Simulation summary

PET-MAD-S 1.6 (machine-learned potential) gives ZrTa2C3 (C2/m) an energy of formation of -0.86 eV per atom.

r2SCAN predicts that orthorhombic HfN2Nb (Imma, orthorhombic) has a calculated band gap of 0.00 eV.

PBEsol predicts that orthorhombic AgCuS (Cmcm, orthorhombic) (at 5 GPa) (remark: doubtful) has a lattice constant b of 6.456 Å. Measurements on AgCuS (Cmcm) find a = 4.06, b = 6.66, c = 7.99 Å (diffraction, on the paper's own axes).

PBEsol gives orthorhombic Mg5O6Zn (Cmmm, orthorhombic) (-0.5% biaxial strain in the (001) plane) a lattice constant a of 4.200 Å, a lattice constant b of 12.60 Å, a lattice constant c of 4.236 Å, a density of 4.190 g/cm³, a mean distance to the nearest neighbour of 2.091 Å and a shortest distance from Zn to its first shell of neighbours of 2.100 Å.